Computed values

With PBE+D3(BJ), we obtain for VOClBr (Imm2, orthorhombic) a theoretical energy gap of 0.00 eV.

Calculations on Mg<sub>2</sub>SiGeO<sub>6</sub> (Cm, monoclinic) with GGA-PBEsol yield a theoretical energy gap of 3.39 eV.

Calculations on HfZr2N3 (P21/m) (+1.5% uniaxial strain along [100]) with GGA-PBE yield a theoretical energy gap of 0.00 eV.

With GGA-PBE, we obtain for ordered Ge<sub>1.5</sub>Si<sub>1.5</sub>N<sub>4</sub> (Pm, monoclinic) (ε<sub>biax</sub> = -1% in the (001) plane) a theoretical energy gap of 3.10 eV.

Calculations on In<sub>2</sub>GaAlO<sub>4</sub> (P-3m1, trigonal) with HSE yield a theoretical energy gap of 0.00 eV.

Calculations on WMo<sub>3</sub>S<sub>6</sub>Se<sub>2</sub> (Cm, monoclinic) (under 1.5 GPa) with LDA yield a theoretical energy gap of 0.68 eV.

Calculations on PbCdS2 (P3m1) (at 3 GPa) with GGA-PBEsol yield a theoretical energy gap of 0.87 eV.

With HSE, we obtain for YScGaN<sub>3</sub> (P3m1, trigonal) (ε<sub>biax</sub> = -2% in the (0001) plane) a theoretical energy gap of 1.83 eV.

Calculations on a sheet of H2CdO2 (-2% biaxial strain in its plane) with r²SCAN yield a theoretical energy gap of 2.86 eV.

Calculations on cubic barium zirconate (Pm-3m, cubic) (under biaxial strain of +3% in the (001) plane, other dimensions fixed) with HSE yield a theoretical energy gap of 4.34 eV. In experiments on unstrained BaZrO3 (Pm-3m), the band gap is 5.1 eV (powder, UV-vis diffuse reflectance).

Calculations on L12 ScIr<sub>3</sub> (Pm-3m, cubic) (keeping the ScPt<sub>3</sub> lattice) with WC yield a theoretical energy gap of 0.00 eV.

With GGA-PBE, we obtain for an isolated sheet of ordered W<sub>0.5</sub>Mo<sub>0.5</sub>Se<sub>2</sub> (strained +3% along both in-plane axes) a theoretical energy gap of 1.09 eV.